Simulation summary

Within DFT (r2SCAN), the (100) surface of MoCo2Pt in I-4m2 (5.5 Å film) is found to have an E_surf of 2.74 J m⁻².

Within DFT (r2SCAN), a neutral La vacancy in BaLaPd₂As₂ in P3̄m1 (24-atom simulation cell) is found to have a density of states within about 0.4 eV of the Fermi energy of 0.668 states/eV per atom.

A (112̄0)-oriented surface of dihafnium sulfide (Hf₂S) in P3̄m1 (8.5 Å thick) was studied in DFT (r2SCAN), where its WF equals 3.30 eV.

Within r²SCAN+rVV10, a neutral Si vacancy in CaAlSiN3 in P21 (36-atom cell) is found to have a total spin magnetic moment of the cell of 4 μ_B and a maximum site-projected spin moment of 0.664 μ_B.

Within DFT (r2SCAN), ScAgTe₂(112̄0) surface in R3m (8.4 Å thick) is found to have a CBM depth below vacuum of 4.21 eV.

Within DFT (r2SCAN), the (001) surface of GdS2 in P21/c (15.5 Å film) is found to have a maximum site-projected spin moment of 7.002 μ_B.

A sheet of WSTe in R3m (1 layer) was studied in G0W0+BSE, where its ground-state direct-exciton binding energy equals 0.479 eV and its optical gap (lowest bright exciton) equals 2.032 eV.

Within MS-PBEl, a neutral Te-on-Bi antisite defect in In₄BiTe₃ in I4/mmm (32-atom simulation cell, with respect to the elemental phases) (remark: doubtful: it includes the strain energy of another functional's geometry) is found to have an E_form of -0.55 eV.

Within optB88-vdW, neutral interstitial Mo in WTiMo₂Se₈ in Pmm2 (24-atom simulation cell, with respect to the elemental phases) (remark: doubtful: it includes the strain energy of another functional's geometry) is found to have an E_form of 3.03 eV.

Within DFT (r2SCAN), Cu₈AgPd₅In₆Sn₄ in Pm is found to have a volume of 19.0 A^3/atom.

Ir4Pb3Ge in Pmm2 was studied in PET-OMAD-S (machine-learned potential), where its highest Γ-point phonon frequency of the simulation cell equals 203.8 cm⁻¹.

Within DFT-PBEsol, LaAl₃O₆(001) surface in C2/c (10.9 Å thick) is found to have an E_surf of 1.60 J m⁻².

Within PET-OMAD-S (machine-learned potential), Ta₂Mo₂C₃(001) surface in C2/m (15.6 Å thick) is found to have an E_surf of 2.29 J m⁻².

ordered Cd₀.₅Zn₀.₅Se₀.₂₅Te₀.₇₅ in C2 was studied in DFT (r2SCAN), where its unit-cell parameter a equals 13.77 angstrom, its unit-cell parameter b equals 6.254 angstrom and its cell parameter along the c axis equals 6.247 angstrom.

Within WC, ordered Ba₀.₅Sr₀.₅SnF₆ in R3̄m is found to have a CBM effective mass of 0.60 m0.

CsVSe₂ in C2/c was studied in DFT (r2SCAN), where its unit-cell parameter a equals 7.800 angstrom, its unit-cell parameter b equals 12.90 angstrom, its cell parameter along the c axis equals 6.041 angstrom, its density equals 4.053 g/cm3, its avg. NN distance r_NN equals 2.748 angstrom and its angle between the a and c axes of the conventional cell equals 112.8 degrees.

Ga2BP3 in Cm was studied in DFT (r2SCAN), where its unit-cell parameter a equals 6.295 angstrom, its unit-cell parameter b equals 10.91 angstrom and its cell parameter along the c axis equals 6.334 angstrom.

When undoped CuC4NH3I (P-1) is measured, the optical gap is 2.28 eV (powder, diffuse reflectance). Within DD-r²SCANH, Ag substituting for Cu in CuC4NH3I in P-1 (1 in 4) is found to have a computed largest gap near E_F of 2.527 eV and a computed highest occupied to lowest unoccupied eigenvalue gap of 2.527 eV.

Within MACE-MPA-0 (machine-learned potential), a neutral Cd vacancy (site 2 of 3) in Cd3HgSe3Te in P3m1 (32-atom cell, from the pure elements) is found to have an E_form of 1.95 eV.

A (10-11) film of HfB2 (about 15 Å thick, with V for the outermost Hf) was studied in hybrid DFT (HSE06), where its computed bandgap energy equals 0.00 eV.

A neutral O interstitial in Ti₂Mo₆CN₃ in C2 (36-atom simulation cell, with respect to the elemental phases) was studied in DFT (r2SCAN), where its E_form equals -2.54 eV.

LaPd₄Sn₂(101) surface in I4/mcm (8.8 Å thick) was studied in DFT-PBEsol, where its density of states within about 0.2 eV of the Fermi energy equals 0.557 states/eV per atom.

MgZrPdCu(110) surface in F4̄3m (6.8 Å thick) was studied in optB88-vdW (remark: doubtful: it includes the strain energy of another functional's geometry), where its E_surf equals 1.46 J m⁻².

Within HISS+SOC, Cd₃S₂Te in Cm is found to have a computed largest gap near E_F of 1.786 eV and a computed highest occupied to lowest unoccupied eigenvalue gap of 1.786 eV.

Within r²SCAN+SOC, Ca₃Pd₄Sn₂ in C2/m (remark: doubtful) is found to have a density of states within about 0.4 eV of the Fermi energy of 0.428 states/eV per atom.

A neutral Sn vacancy (site 2 of 2) in CuGaSn₃O₈ in Cm (26-atom simulation cell) was studied in DFT (r2SCAN), where its density of states within about 0.4 eV of the Fermi energy equals 0.266 states/eV per atom.

Mg₂Ag₃PdZn₂ in Fmmm was studied in SG4 (remark: doubtful: the cell and its end members may not have kept one structure), where its MgAg₂Zn–MgPd₂Zn mixing energy (P4/mmm endmembers as reference) equals 14.08 meV atom⁻¹.

Y₃Ga₂Sn₂ in C2/m was studied in DFT (r2SCAN), where its density equals 6.162 g/cm3, its avg. NN distance r_NN equals 2.776 angstrom, its unit-cell parameter a equals 11.20 angstrom, its unit-cell parameter b equals 4.317 angstrom, its cell parameter along the c axis equals 7.820 angstrom and its angle between the a and c axes of the conventional cell equals 113.5 degrees.

Pb on the Tl site in a sheet of CaTlI₃ (site fraction 1/6) was studied in hybrid DFT (HSE06), where its computed largest gap near E_F equals 2.160 eV, its computed highest occupied to lowest unoccupied eigenvalue gap equals 1.647 eV, its total spin magnetic moment of the cell equals 1 μ_B and its maximum site-projected spin moment equals 0.458 μ_B.

Within r²SCAN+SOC, a neutral Au vacancy (next to 6 Au, 4 Cu and 2 Ga) in Au₆Cu₃Ga₂ in P1̄ (33-atom simulation cell) is found to have a density of states within about 0.4 eV of the Fermi energy of 0.289 states/eV per atom.

Within DFT-PBEsol, CaZn₃Ge₂(110) surface in C2/m (7.8 Å thick) is found to have a computed bandgap energy of 0.00 eV.

Zr3Ti5PN7 in C2 (far pair) was studied in OFR2, where its density of states within about 0.4 eV of the Fermi energy equals 0.431 states/eV per atom.